First-principles data

Compound & Space group & Case & Method & Remark & Result & lab value \\
\hline
rhombohedral Ir$_2$OsRu & R3m & - & r2SCAN meta-GGA & - & calculated E$_g$ 0.0 eV & - \\
monoclinic BLaO$_3$ & - & - & r2SCAN meta-GGA & - & cell volume per atom 13 Å^3/atom & volume 12.86 Å³/atom (diffraction) \\
tetragonal AsNa$_3$S$_4$ & P$\bar{4}$2$_1$c & - & r2SCAN meta-GGA & - & ρ$_{calc}$ 2.56 g/cm3; cohesive energy per atom 3.17 eV per atom & - \\
cubic B$_3$LaMo$_3$(310) surface & Pm$\bar{3}$n & - & r2SCAN meta-GGA & perhaps lowered by a distortion & γ$_{surf}$ 1.6 J m⁻² & - \\
orthorhombic CsH$_2$O$_4$V & Fdd2 & - & r2SCAN meta-GGA & - & ion-clamped dielectric constant (r²SCAN) 2.57 & - \\
O incorporated into Al$_{42}$Ga$_4$In$_2$N$_{48}$ & - & - & HSE (32% exact exchange) & - & formation energy relative to the unstrained binary compounds 29 meV per cation & - \\
GaSe, doped with 10^17.5 cm⁻³ Zn, grown at 900 °C with anion share 1 & - & - & HSE06 defect energies in mass action & - & log10 p (cm^-3) 15.96; supersaturation (μ − μ$_{sat}$) -0.115 eV & - \\
calculated SiHCl$_3$ structure & - & - & Quantum ESPRESSO (B86bPBE-XDM) & - & E$_{latt}$ 36.1 kJ/mol; mass density (ρ) 1.81 g/cm3 & - \\
tetragonal BaIn$_2$Te$_4$(100) surface & P4/nbm & - & r2SCAN+rVV10 & - & ionization potential 5.7 eV & - \\
monoclinic As$_6$Hg$_5$In$_5$Se$_4$ & C2 & - & DFT (PBE) & - & cell volume per atom 30 Å^3/atom & - \\
orthorhombic ordered IrGe$_{0.5}$Si$_{0.5}$ & Pmc2$_1$ & - & r2SCAN meta-GGA & - & magnetization M 0.0 μ_B/atom & - \\
ZnTe with 15% CdTe, doped with 10^19.35 cm⁻³ P, grown at 1000 °C with anion share 0 & - & - & our DFT code (r2SCAN) & in holes, at the solubility limit & log₁₀ of the upper limit on doping in cm⁻³ 20.29 & - \\
tetragonal BaBr$_4$Zn & I4$_1$/a & - & r2SCAN meta-GGA & - & ρ$_{calc}$ 4.39 g/cm3; signed distance to the hull of all other phases (positive above) 18 meV atom⁻¹; cohesive energy per atom 3.25 eV per atom & - \\
orthorhombic CaCsF$_7$Hf & Pbcm & - & r2SCAN meta-GGA & - & formation energy -4.0 eV per atom & - \\
orthorhombic B$_2$SiTa$_2$ & Cmcm & spin polarization neglected & r2SCAN+rVV10 & - & formation energy -0.5 eV per atom & - \\
PdPbBi2 & P4/nmm & - & r2SCAN meta-GGA & - & formation energy -0.1 eV per atom & - \\
HfOs & Pm-3m & (100) surface & r2SCAN meta-GGA & - & E$_{vac}$ − E$_F$ 3.3 eV & - \\
rhombohedral Se$_4$SnSr$_3$ & R$\bar{3}$m & - & HSE06 hybrid DFT & - & calculated E$_g$ 2.1 eV & - \\
hexagonal Cu$_4$EuPd & P$\bar{6}$m2 & - & r2SCAN meta-GGA & - & ρ$_{calc}$ 8.99 g/cm3; signed distance to the hull of all other phases (positive above) 31 meV atom⁻¹; cohesive energy per atom 3.89 eV per atom; density of states at the Fermi level 0.48 per eV per atom & - \\
type-A NiSi$_2$/Si interface with a doping concentration of 2.5 × 10²⁰ cm⁻³ & - & - & DFT (PBEsol) & - & work of separation 2.60 J m⁻²; Fermi level depth in the slab's bands 0.00 eV & - \\
hexagonal BaBeO$_4$Si & P6$_3$ & - & r2SCAN meta-GGA & - & self-trapped hole (STH) binding energy 0.71 eV; self-trapped hole level depth 1.91 eV & - \\
contact with 3 atomic layers of MgS sandwiched between Ag and GaAs(110) & - & - & DFT (PBEsol) & - & base-10 logarithm of the density of mid-gap states 12.52 per eV and cm²; work of separation 1.21 J m⁻² & - \\
trigonal NbNiSe$_6$Ti & P3m1 & - & r2SCAN+rVV10 & the magnetic order is undecided & maximum local magnetic moment 0.08 Bohr magnetons; saturation magnetization 0.01 T; spin polarization ratio at the Fermi energy (absolute value) 10 %; energy of the lowest non-ferromagnetic order relative to the ferromagnetic state 0.5 meV per magnetic atom & - \\
Sr–O center in Al$_{18}$Ga$_{18}$N$_{36}$ & - & - & HSE06 multiphonon capture (equal parabolas, linear coupling) plus radiative capture & - & common logarithm of the hole capture coefficient C$_h$ -7.12 cm³/s & - \\
rhombohedral ordered Mg$_{0.2}$Cd$_{0.8}$Cl$_2$ & R$\bar{3}$m & - & r2SCAN+rVV10 & - & ρ$_{calc}$ 3.79 g/cm3; signed distance to the hull of all other phases (positive above) 6 meV atom⁻¹; cohesive energy per atom 2.93 eV per atom & - \\
GaAs with 40% GaP, doped with 10^17.9 cm⁻³ Be and 10^20.5 cm⁻³ Sb, grown at 1000 °C with anion share 0.5 & - & - & VASP (PBEsol with hybrid band edges) & - & log10 p (cm^-3) 17.82; acceptor level E$_A$ 0.0278 eV; supersaturation (μ − μ$_{sat}$) -0.0579 eV & - \\
Li2CeAs2 & P-3m1 & - & r2SCAN+rVV10 & - & ρ$_{calc}$ 4.74 g/cm3; signed distance to the hull of all other phases (positive above) 14 meV atom⁻¹; cohesive energy per atom 3.87 eV per atom & - \\
LiBiZrF8 & I-4 & - & PBE0 & - & formation energy -3.2 eV per atom & - \\
LiMoO2(PO4) & Fddd & - & r2SCAN meta-GGA & - & calculated direct band gap 3.22 eV & - \\
SiC: 4H-SiC with 3 C added, in charge state +1, structure 603c70 & - & - & r2SCAN meta-GGA & - & relative energy (starting structure = 0) -5.35 eV & - \\
trigonal Li$_4$Lu$_5$Po$_8$Te$_2$ & P$\bar{3}$m1 & - & r2SCAN+rVV10 & - & formation energy -1.2 eV per atom & - \\
chromium(III) impurity in Cs$_2$LiScF$_6$ at a pressure of 1 gigapascals & - & - & VASP and PySCF (embedded CASSCF) & - & ⁴T_2 absorption 1.728 eV; ⁴T_2 Stokes shift 0.365 eV; energy of the emitted photon 1.363 eV & - \\